- tetragonal LaC<sub>2</sub> (I4/mmm, No. 139): r2SCAN minimum optical phonon frequency ω<sub>min</sub> at the Γ point (imaginary modes negative) 281.8 1/cm
- InTaO<sub>4</sub> (Cmmm, No. 65), shear strain of +4.5% between the [010] and [100] directions: PET-OMat-S (machine-learned potential) strain energy per atom 2.463 meV/atom, stress in shear 1.399 GPa
- PtIn<sub>2</sub> (Fm-3m, No. 225): r2SCAN mean nearest-neighbor separation 2.775 Å, average distance between In and its 4 nearest neighbours 2.775 Å
- Ta<sub>2</sub>NbGa<sub>2</sub> (P4/mbm, No. 127), at the lattice parameters of Ta<sub>2</sub>NbSi<sub>2</sub>: LDA DOS near E<sub>F</sub> (about ±0.2 eV) 0.346 states/eV per atom
- FrLiHgTeSe (C2221): r2SCAN volume per atom 32.6 Å3/atom
- ordered Sb<sub>1.5</sub>P<sub>0.5</sub>As<sub>2</sub>Ga (Imm2, No. 44): HSE06 volume per atom 27.2 Å3/atom
- YMnIr2Al (I-4m2): MACE-MPA-0 (machine-learned potential) (remark: not the ground state) elastic stiffness constant C<sub>44</sub> 39.34 GPa, Poisson's ratio (Hill) 0.365, polycrystalline longitudinal sound velocity 4.142 km/s, speed of sound (shear waves, polycrystal) 1.911 km/s, Debye temperature (elastic) 244.7 K
- trigonal BaSi2 (P-3m1): SevenNet-0 (machine-learned potential) (remark: doubtful: it relaxed to a cell whose proportions differ from the given one's by over 8%; without LO-TO splitting) top zone-centre optical mode 256 1/cm; vs experiment: BaSi2 (orthorhombic, Pnma): highest zone-centre phonon = 486 cm⁻¹ (film, Raman microscopy)
- ordered Ga<sub>2</sub>Se<sub>2.5</sub>S<sub>0.5</sub> (Cm, No. 8): optB88-vdW (remark: doubtful: it includes the strain energy of another functional's geometry) alloy formation enthalpy from the Cm parent compounds Ga<sub>2</sub>S<sub>3</sub> and Ga<sub>2</sub>Se<sub>3</sub> 5.149 meV/atom
- A15 Fe, under biaxial strain of +2.4% in the (001) plane, other dimensions fixed: MACE-MPA-0 (machine-learned potential) minimum optical phonon frequency ω<sub>min</sub> at the Γ point (imaginary modes negative) 122.4 1/cm
- ordered VW<sub>0.5</sub>Mo<sub>0.5</sub> (Fm-3m, No. 225): HSE06 E<sub>f</sub> -0.11 eV/atom
- ordered Cs<sub>0.5</sub>Rb<sub>1.5</sub>Te<sub>0.5</sub>Se<sub>0.5</sub> (I2<sub>1</sub>2<sub>1</sub>2<sub>1</sub>, No. 24): LDA maximum phonon frequency at Γ (simulation cell) 107.5 1/cm
- YScCu<sub>2</sub>O<sub>2</sub>Te<sub>2</sub> (P4mm, No. 99): HSE06 calculated smallest valence-to-conduction band gap at the same k-point 2.041 eV
- orthorhombic BeSiN<sub>2</sub> (Pna2<sub>1</sub>, No. 33), pressure: 5 GPa: PET-OMat-S (machine-learned potential) volume per atom 8.3 Å3/atom; vs experiment: BeSiN2 (Pna21) at ambient pressure: volume = 8.36 Å³/atom (diffraction)
- ordered Cs<sub>0.5</sub>Rb<sub>0.5</sub>LiHgTe<sub>2</sub> (Cmm2, No. 35): r2SCAN average ε<sub>∞</sub> 5.032, mean long-wavelength refractive index 2.243
- YAlSe<sub>3</sub> (P3m1, No. 156): LDA volume per atom 25.4 Å3/atom